Simulation summary

Ni5SiAs (P4/mmm)
functional: HSE06
cell volume per atom: 11.5 Å³/atom

InAlPAs (Pmm2)
functional: rVV10
cell volume per atom: 25.1 Å³/atom

Ir2NiCoAl4 (Cmmm)
functional: MACE-MPA-0 (machine-learned potential)
cell volume per atom: 12.8 Å³/atom

Na2MoBr6 (R-3), -1.5% uniaxial deformation along [11-20]
functional: r2SCAN+rVV10
cell volume per atom: 28.2 Å³/atom

Al3NAs2 (I-4m2), +1.5% uniaxial deformation along [110]
functional: PET-OMat-S (machine-learned potential)
cell volume per atom: 18.3 Å³/atom

Ca4Ni (Pm-3m)
functional: MACE-MPA-0 (machine-learned potential)
cell volume per atom: 35.2 Å³/atom

Pt2P3N (P21)
functional: PBEsol
cell volume per atom: 13.9 Å³/atom

Zr2FeZn3 (R-3m)
functional: PBEsol
cell volume per atom: 15.4 Å³/atom

zinc-blende CdTe (F-43m), +0.8% uniaxial strain along [110]
functional: PBEsol+D3
cell volume per atom: 33.7 Å³/atom
measured: unstrained CdTe (F-43m): volume = 34.01 Å³/atom (diffraction)

Y2ZrP3 (I4/mmm), (001) plane strained biaxially by +1%
functional: N12
cell volume per atom: 20.1 Å³/atom

Ga7N2P2As3 (R3m), (0001) plane strained biaxially by +1.5%
functional: GFN1-xTB (tight binding)
cell volume per atom: 20.8 Å³/atom

YNbSn (P4/nmm)
functional: r2SCAN
cell volume per atom: 24.0 Å³/atom